DFT results

Within PET-MAD-S 1.6 (machine-learned potential), Se_Sn⁰ in SnCa₂Se₄ in Cmmm (28-atom host supercell, chemical potentials taken from the elemental phases) is found to have an energy of formation of 2.2 eV.
AuLiH₂ in R-3m was studied in mTASK, where its hole eff. mass (directional harmonic avg.) equals 0.192 mₑ.
Within HSE06 hybrid DFT, Ag substituting for Pt (next to 12 Pt) in MgPt7 in Fm-3m (1 in 28) is found to have a N(E) within ~0.4 eV of E_F of 0.792 states/eV per atom.
Pt₃SnS₄Se₄ in P-3m1 was studied in rVV10, where its formation energy from the elements equals -0.4 eV/atom.
Within SevenNet-l3i5 (machine-learned potential), Ni₂ZrCaSb₂ in R3m is found to have a bulk modulus B of 86 GPa.
The (10-10) surface plane of Al₆PdLa₂ in P-3m1 (10.5 Å thick layer) was studied in TASK, where its vacuum work function equals 2.6 eV.
Within PET-OMAD-S (machine-learned potential), As_Si in Ir₂Si in Pnma (on 1 of 8 sublattice sites) is found to have an energy of substitution of 1.9 eV.
Sn₂VMnSe₈ in P-1 was studied in r2SCAN+rVV10 (remark: not the ground state), where its N(E) within ~0.4 eV of E_F equals 0.410 states/eV per atom, its spin polarization around the Fermi energy equals 48.35 %, its Voigt–Reuss–Hill shear modulus equals 16.93 GPa, its E_VRH equals 44.09 GPa, its largest on-site spin moment equals 3.499 μ_B and its energy relative to the composition-weighted average of MnSnSe₄ and VSnSe₄ in their C2/m forms equals 3.615 meV atom⁻¹.
The (001) surface plane of AlRhHf in Pnma (11.2 Å thick layer) was studied in rev-vdW-DF2, where its N(E) within ~0.2 eV of E_F equals 0.565 states/eV per atom.
Cu substituting for Mg in Mg2HgZnSe4 in I-42m (1 in 8) was studied in TASK, where its total spin moment per cell equals 1 μ_B and its largest on-site spin moment equals 0.351 μ_B.
NaKTeBr₆ in P312 was studied in PET-OMat-S (machine-learned potential), where its Voigt–Reuss–Hill shear modulus equals 3.29 GPa, its E_VRH equals 8.75 GPa, its single-crystal elastic constant C11 equals 16.08 GPa, its single-crystal elastic constant C12 equals 8.74 GPa, its single-crystal elastic constant C13 equals 5.86 GPa and its single-crystal elastic constant C33 equals 8.90 GPa.
Sn₃SiGe in Imma was studied in DFT-LDA, where its N(E) within ~0.4 eV of E_F equals 0.092 states/eV per atom and its energy relative to the composition-weighted average of Sn₃Si₂ and Sn₃Ge₂ in their Imma forms equals 4.939 meV atom⁻¹.
Within HSE06 hybrid DFT, Zn_Cu in stannite CdCu₂SiTe₄ in I-42m (on 1 of 8 sublattice sites) is found to have a computed maximum bandgap in the neighbourhood of the Fermi energy of 1.076 eV and a computed energy gap between occupied and unoccupied states of 0.000 eV.
Within GGA-PBEsol, the (010) surface plane of PdCrAs in Pnma (3.8 Å thick layer) is found to have a N(E) within ~0.2 eV of E_F of 0.780 states/eV per atom, a spin polarization around the Fermi energy of 33.42 % and a largest on-site spin moment of 3.145 μ_B.
Within r2SCAN meta-GGA, CrNb₂Ba₃O₉ in P-3m1 is found to have a N(E) within ~0.4 eV of E_F of 0.141 states/eV per atom, a spin polarization around the Fermi energy of -75.60 % and a largest on-site spin moment of 2.396 μ_B.
The (001) surface of scheelite-type ScVO4 in I41/a (5.3 Å film) was studied in HSE06 hybrid DFT, where its computed bandgap energy equals 4.7 eV. In experiments on bulk ScVO4 (I41/amd), the optical gap is 3.49 eV (77 K, lowest band of the luminescence excitation spectrum).
rock-salt AlN was studied in HSE06 hybrid DFT, where its lattice parameter along the a axis equals 4.030 Å. As measured, it has a = 4.045 Å (rock-salt (B1), X-ray powder diffraction).
Within r2SCAN meta-GGA, TaV2Ru in F-43m is found to have a lattice parameter along the a axis of 6.128 Å, a density ρ of 11.08 g/cc, an average distance from each atom to its closest neighbor of 2.653 Å and a smallest interatomic separation of 2.653 Å.
V_Ga⁰ (site 2 of 4) in Al₂Ga₄P₃Sb₃ in P3m1 (cell size N_atoms = 36) was studied in r2SCAN meta-GGA (remark: doubtful: the moment doesn't fit the electron count, so bands are partly filled on this k-mesh), where its total spin moment per cell equals 0.734 μ_B and its largest on-site spin moment equals 0.071 μ_B.
Within HSE06 hybrid DFT, hexagonal La₂O₃ in P-3m1 is found to have a computed maximum bandgap in the neighbourhood of the Fermi energy of 5.316 eV and a computed energy gap between occupied and unoccupied states of 5.316 eV. In the lab, it shows a band gap of 5.4 eV.
Y_U in UAsSb in P4/nmm (on 1 of 8 sublattice sites) was studied in PBEsol+SOC, where its N(E) within ~0.4 eV of E_F equals 1.345 states/eV per atom, its total spin moment per cell equals 1.725 μ_B, its largest on-site spin moment equals 1.324 μ_B and its largest magnitude of the atomic orbital moment μ_L equals 2.130 μ_B.
Sc2GeO5 in C2/c was studied in r2SCAN+rVV10 (remark: doubtful: it includes the strain energy of another functional's geometry), where its formation energy from the elements equals -3.2 eV/atom.
Within r2SCAN meta-GGA, the (10-10) surface plane of In₃IrCa₃Ge₂ in P-62m (12.6 Å thick layer) is found to have a vacuum work function of 3.1 eV.
Cs substituting for Ba (site 1 of 2) in Ba3InSb2O9 in P-3m1 (11.1% Cs) was studied in r2SCAN meta-GGA, where its lattice parameter along the a axis equals 5.900 Å, its lattice constant c equals 7.200 Å, its mean dopant–neighbour distance over the 12 closest atoms equals 3.039 Å and its volumetric strain based on volume per atom equals -0.889 %.
The (11-20) surface plane of CrLaAs₂ in R-3m (8.0 Å thick layer) was studied in GGA-PBEsol, where its surface formation energy equals 1.2 J m-2.
ScZn2Ge in P4/mmm was studied in DFT-LDA, where its N(E) within ~0.4 eV of E_F equals 0.314 states/eV per atom.
TiTe in P4/nmm was studied in HSE06+D3(BJ), where its computed bandgap energy equals 0.0 eV.
The (11-20) surface of CaHgO2 in P63/mmc (8.9 Å film) was studied in HISS, where its computed bandgap energy equals 4.3 eV.
Br substituting for Te (site 6 of 6) in HfMo3Se2Te6 in P3m1 (1 in 24) was studied in r2SCAN+rVV10, where its lattice parameter along the a axis equals 3.558 Å, its lattice constant c equals 27.76 Å, its mean dopant–neighbour distance over the 3 closest atoms equals 2.752 Å and its volumetric strain based on volume per atom equals -0.402 %.
Within r2SCAN+D3(BJ), Sc4CN in C2/m is found to have a formation energy from the elements of -1.1 eV/atom.
The (11-20) surface plane of Pd₂MgSr in R-3m (6.8 Å thick layer) was studied in HSE06 hybrid DFT, where its vacuum work function equals 3.4 eV.
NiHfMg in P-62m was studied in r2SCAN meta-GGA, where its density ρ equals 8.620 g/cc, its average distance from each atom to its closest neighbor equals 2.622 Å, its lattice parameter along the a axis equals 7.068 Å, its lattice constant c equals 3.493 Å and its average distance from Hf to its 11 nearest neighbors equals 2.928 Å.